r²SCAN+rVV10 predicts that Ba2EuCl7 (space group P21/c) has a B_0 of 34 GPa.
r2SCAN gives Ca5TaN5 (space group Pbcm) a B_0 of 94 GPa.
r2SCAN predicts that orthorhombic PrCuGe2 (space group Cmcm, #63) has a B_0 of 92 GPa.
r²SCAN+rVV10 gives monoclinic Cs2Gd6N2Te7 (space group C2/m, #12) a B_0 of 35 GPa.
r2SCAN predicts that monoclinic Ga2Ti2O7 (space group P21/c, #14) has a B_0 of 87 GPa.
r2SCAN gives Cu2MnSiSe4 (space group I-42m) a B_0 of 68 GPa.
r2SCAN predicts that monoclinic Nd3Si2S8I (space group C2/c, #15) has a B_0 of 53 GPa.
r2SCAN predicts that monoclinic Zr4IrPd3 (space group Pm, #6) has a B_0 of 152 GPa.
r2SCAN predicts that ZrTi4N (space group C2/c) has a B_0 of 135 GPa.
r2SCAN predicts that orthorhombic LaRh5Ge2 (space group Immm, #71) has a B_0 of 171 GPa.
r2SCAN gives monoclinic CsC3ON3 (space group P21/c, #14) a B_0 of 11 GPa.
r2SCAN predicts that tetragonal Ca5Ga2Sn (space group I4/mcm, #140) has a B_0 of 34 GPa.
r2SCAN predicts that Sc6GeTe5 (space group C2/m) has a B_0 of 65 GPa.
r²SCAN+U gives orthorhombic NbMoO4 (space group Cmmm, #65) a B_0 of 222 GPa.
r2SCAN gives monoclinic Sb3O4F (space group P21/c, #14) a B_0 of 24 GPa.
r²SCAN+rVV10 predicts that monoclinic C18H18O6Zn (space group C2, #5) has a B_0 of 15 GPa.
r2SCAN gives hexagonal SrYZn4 (space group P6/mmm, #191) a B_0 of 52 GPa.
r2SCAN gives Sc2WSi2 (space group P4/mbm) a B_0 of 141 GPa.
r²SCAN+rVV10 gives monoclinic Y6Si2BiTe3 (space group C2/m, #12) a B_0 of 65 GPa.
r2SCAN predicts that La3MgFe8 (space group R3m) has a B_0 of 82 GPa.
r2SCAN gives orthorhombic LaCuHf2N4 (space group Cmcm, #63) a B_0 of 204 GPa.
r²SCAN+rVV10 predicts that tetragonal Zn3BeTe4 (space group I-42m, #121) has a B_0 of 54 GPa.
r²SCAN+U gives monoclinic CrNb2O6 (space group C2/c, #15) a B_0 of 114 GPa.
r2SCAN gives tetragonal Zr2PdPt3Si4 (space group P-4m2, #115) a B_0 of 189 GPa.
r2SCAN gives BaMg2Ga2 (space group I4/mmm) a B_0 of 41 GPa.
r2SCAN gives monoclinic Ti6C2ON3 (space group C2/m, #12) a B_0 of 267 GPa.
r²SCAN+rVV10 gives monoclinic C8H10N2O3 (space group Cc, #9) a B_0 of 12 GPa.
r2SCAN gives orthorhombic Sc3Ru (space group Cmcm, #63) a B_0 of 74 GPa.
r2SCAN predicts that cubic ScCuZnIn (space group F-43m, #216) has a B_0 of 96 GPa.
r2SCAN predicts that hexagonal ScAuSi (space group P63mc, #186) has a B_0 of 123 GPa.
r2SCAN predicts that cubic TaAl28 (space group I-43m, #217) has a B_0 of 92 GPa.
r2SCAN gives fluorite-type mercury difluoride a B_0 of 105 GPa. Experimentally, it has a bulk modulus of 94.4 GPa (powder, high-pressure X-ray diffraction).